How well do first-principles methods describe EuCuBi (P63/mmc)?

Lattice constant a
- measured: 4.622 Å
- measured: 4.61 Å (hexagonal ZrBeSi-type, single crystal, 180 K, single-crystal X-ray diffraction)
- calculated, DFT (PBEsol): 4.575 Å

Band gap
- measured: 0 eV (hexagonal ZrBeSi-type, metallic, no gap)
- calculated, hybrid DFT (HSE06): 0.00 eV
- calculated, DFT (PBEsol): 0.00 eV
- calculated, r²SCAN+rVV10: 0.00 eV
- calculated, PBEsol+SOC: 0.00 eV
- calculated, DFT (r2SCAN): 0.00 eV

Lattice constant c
- measured: 8.536 Å
- measured: 8.521 Å (hexagonal ZrBeSi-type, single crystal, 180 K, single-crystal X-ray diffraction)
- calculated, DFT (PBEsol): 8.11 Å

Net moment
- measured: 2.383 μB (saturation moment per atom, hexagonal ZrBeSi-type, single crystal, in a saturating field, in the basal plane, 2 K, isothermal magnetisation up to 16 T)
- measured: 2.43 μB (saturation moment per atom, hexagonal ZrBeSi-type, single crystal, in a saturating field, along c, 2 K, isothermal magnetisation up to 16 T)
- calculated, PBEsol+SOC: 2.319 μB/atom
- calculated, r²SCAN+rVV10: 2.337 μB/atom
- calculated, DFT (PBEsol): 2.33 μB/atom
- calculated, DFT (r2SCAN): 2.335 μB/atom
- calculated, hybrid DFT (HSE06): 2.336 μB/atom